crystal & symmetry & case & method & remark & result & measured \\
\hline
MgMnRh$_{2}$ & Fm$\bar{3}$m & - & PET-OMat-S (machine-learned potential) & not the ground state & isotropic shear modulus μ (Hill approximation) 58.36 GPa; Young's modulus E in the Hill approximation 153.8 GPa; elastic stiffness coefficient c$_{11}$ 181.4 GPa; elastic stiffness coefficient c$_{12}$ 119.5 GPa; elastic stiffness coefficient c$_{44}$ 89.14 GPa; polycrystalline Poisson's ratio ν (Hill average) 0.317 & - \\
Au$_{5}$Ge & C2/m & - & PBEsol & - & formation energy 0.03 eV/atom & - \\
SnB$_{2}$MoO$_{6}$ & R$\bar{3}$ & - & AM05 & - & density of states N(E) averaged over approximately E$_{F}$ ± 0.2 eV 0.442 states/eV per atom; spin polarisation near the Fermi level 100 %; maximum atom-resolved spin moment 1.633 μB & - \\
Mn$_{2}$FeCoNi$_{2}$ & P3m1 & +3% shear strain between [11-20] and [1-100] & r2SCAN & - & net magnetic moment μ 2.25 μB per atom & - \\
Cu$_{2}$CdSnSe$_{3}$Te & Aem2 & - & r2SCAN & - & volume per atom 25.9 A^3/atom & - \\
BaPbSc$_{4}$O$_{8}$ & F$\bar{4}$3m & - & SevenNet-0 (machine-learned potential) & - & formation energy -3.02 eV/atom & - \\
Cu2CoS3 & Pmmn & +1% uniaxial strain along [001], other dimensions held & r2SCAN & - & average nearest-neighbour interatomic distance 2.154 Å; distance from copper to the closest atom in its first coordination shell 2.239 Å; maximum distance from Cu to its first-shell neighbors 2.301 Å & - \\
Cs$_{3}$Ag$_{3}$P$_{2}$ & R$\bar{3}$m & - & r2SCAN & - & formation energy -0.41 eV/atom & - \\
Rb2SiH6 & Fm-3m & -3% biaxial strain in the (111) plane & vdW-DF2 & - & theoretical smallest direct gap 2.794 eV & - \\
SrEu$_{4}$Ag$_{5}$ & P4/mmm & - & PBEsol & doubtful & density of states N(E) averaged over approximately E$_{F}$ ± 0.2 eV 1.322 states/eV per atom & - \\
TiNbCo$_{2}$Cu & Ama2 & - & optPBE-vdW & doubtful: it includes the strain energy of another functional's geometry & ΔE relative to the Pmc21 configuration -2.541 meV per atom & - \\
MoAlO$_{2}$ & R$\bar{3}$m & at 8 GPa & mBEEF & - & volume per atom 10.5 A^3/atom & - \\
C$_{4}$H$_{9}$PO$_{4}$S & Pc & - & r²SCAN+D3(BJ) & - & distance from sulfur to the closest atom in its first coordination shell 1.796 Å; maximum distance from S to its first-shell neighbors 1.803 Å & - \\
Na$_{2}$SnTe$_{3}$ & Cmc2$_{1}$ & - & r2SCAN & - & formation energy -0.66 eV/atom & - \\
GeSiCSn & I2$_{1}$2$_{1}$2$_{1}$ & -1% uniaxial strain along [010] & evGW@r²SCAN & - & theoretical smallest direct gap 1.180 eV & - \\
rhombohedral double perovskite Ba$_{2}$BiSbO$_{6}$ & - & +1% biaxial strain in the (0001) plane, other dimensions held & PET-MAD-S 1.6 (machine-learned potential) & - & strain energy per atom 2.858 meV per atom; avg. in-plane stress (+ = tension) 2.847 GPa & - \\
SnTe$_{2}$ & Fd$\bar{3}$m & - & PBEsol & - & B$_{0}$ 26 GPa & - \\
CaMgAg$_{2}$Au$_{3}$ & C2 & - & N12 & doubtful & density of states N(E) averaged over approximately E$_{F}$ ± 0.2 eV 0.347 states/eV per atom & - \\
LaGeNbO$_{6}$ & P$\bar{3}$1c & - & HSE06 & - & theoretical VBM–CBM gap 4.77 eV & - \\
LaGaAsBi & C2221 & - & PET-MAD-S 1.6 (machine-learned potential) & - & B$_{0}$ 60 GPa & - \\
YRhZn$_{4}$ & F$\bar{4}$3m & - & MACE-MPA-0 (machine-learned potential) & - & B$_{0}$ 130 GPa & - \\
wurtzite CdTe & P63mc & - & PBEsol & - & electron effective mass 0.06 m_0 & CdTe (F-43m): electron mass 0.096 m_e (298 K, density-of-states) \\
CH6N4O4 & P21/c & at 4 GPa & TASK & - & theoretical smallest direct gap 2.665 eV & - \\
In$_{5}$AlP$_{5}$Sb & Pmm2 & - & M08-SO & - & theoretical VBM–CBM gap 2.48 eV & - \\
GaAl$_{5}$P$_{6}$ & P31m & +1% uniaxial strain along [11-20], other dimensions held & PBEsol & - & theoretical smallest direct gap 2.011 eV & - \\
C$_{4}$H$_{5}$N$_{3}$O$_{2}$ & P1 & at 2 GPa & HSE06+D3 & - & unit-cell parameter a 3.878 Å; cell length b 5.508 Å; unit-cell edge length c 5.852 Å; density 1.753 g/cm³; average nearest-neighbour interatomic distance 1.168 Å; distance from carbon to the closest atom in its first coordination shell 1.078 Å & C4H5N3O2 (P1): a = 3.898, b = 5.723, c = 6.267 Å (single crystal, 104.8 K, single-crystal X-ray diffraction, on the paper's own axes) \\
Y$_{6}$PdIn$_{2}$ & P$\bar{6}$2m & - & PBEsol & - & formation energy -0.46 eV/atom & - \\
Y$_{3}$GaO$_{6}$ & R3 & - & CHGNet 0.3.0 (machine-learned potential) & - & volume per atom 13.5 A^3/atom & - \\
NiCu$_{4}$S$_{5}$ & I$\bar{4}$ & - & PBEsol & - & volume per atom 16.7 A^3/atom & - \\
Mo3Fe & Pm-3n & - & PET-OMat-S (machine-learned potential) & without LO-TO splitting & highest Γ-point phonon frequency 285 1/cm & - \\
LiYbTe2 & Fd-3m & - & r2SCAN & - & directional harmonic mean hole mass ⟨1/m$_{h}$*⟩⁻¹ 0.383 m_0; ΔE relative to the R$\bar{3}$m configuration 0.161 meV per atom & - \\
ordered Mg$_{0.25}$Hg$_{0.25}$Zn$_{0.375}$Cd$_{0.125}$S & Pm & - & r2SCAN & - & formation energy -0.90 eV/atom & - \\